Calculated properties

HfZrTi2O8 (space group I-4), +2.4% biaxial strain in the (001) plane by PBE → lattice constant a 5.107 Å, lattice constant c 10.34 Å, density 6.077 g/cm³, mean distance to the nearest neighbour 1.931 Å, shortest distance from O to its first shell of neighbours 1.875 Å, longest distance from O to its first shell of neighbours 1.876 Å
HfTiRuN3 (space group P3m1) by PBEsol → density 10.17 g/cm³, mean distance to the nearest neighbour 2.141 Å, lattice constant a 3.175 Å, lattice constant c 6.909 Å, mean distance from the Ru site to its 6 nearest neighbours 2.111 Å
hexagonal lanthanum bromide by HSE06@PBE → calculated smallest direct gap 5.394 eV [observed: optical gap = 5.4 eV (10 K, synchrotron luminescence excitation spectra)]
Au8TeS3Se4 (space group P3m1, no. 156) by PBE+D3(BJ) → volume 24 Å³ per atom
AgTlI2 (space group I4/mcm, no. 140), (001)-plane biaxial strain: -1% by PBEsol → volume 32 Å³ per atom [observed: unstrained AgTlI2 (I4/mcm): volume = 33.30 Å³/atom (diffraction)]
delta-hafnium nitride by LAK → volume 12 Å³ per atom [observed: volume = 11.53 Å³/atom (diffraction)]
cubic cesium lead fluoride by r2SCAN+D3(BJ) → hole mass (harmonic mean over directions) 0.348 m_e
MnCl2 (space group C2/m), +1.2% biaxial strain in the (001) plane by LDA → net magnetic moment 0.0 μB per atom
MgZnSe2 (space group Cm, no. 8), uniaxially strained by -1.2% along [001] by PET-OMat-S (machine-learned potential) → volume 25 Å³ per atom
MgGeSb2 (space group Pna21, no. 33), (001)-plane biaxial strain: +1% by PBEsol → lattice constant a 7.681 Å, lattice constant b 9.102 Å, lattice constant c 7.238 Å, density 4.469 g/cm³, mean distance to the nearest neighbour 2.687 Å, shortest distance from Ge to its first shell of neighbours 2.640 Å
Ag2Li3F5 (space group I4/mmm, no. 139), P = 1.5 GPa by LDA → volume 10 Å³ per atom
SnGeO4 (space group I-4m2, no. 119), uniaxially strained by -1.2% along [001] by r2SCAN → calculated band gap 2.1 eV
Sn2Si6C5Ge3 (space group P3m1), +1.5% shear strain between [1-100] and [0001] by TPSS → density of states within about 0.4 eV of the Fermi level 0.171 states/eV per atom
PtSe2 (platinum diselenide), freestanding sheet by WC → calculated band gap 1.4 eV
IrPt3Ge4 (space group Pm, no. 6) by MS2 (remark: doubtful: it includes the strain energy of another functional's geometry) → formation energy -0.5 eV per atom
SnSiGe2O8 (space group C2/m, no. 12), C2/m chemical order, 33% hetero-pairs by MACE-MPA-0 (machine-learned potential) → formation energy -2.0 eV per atom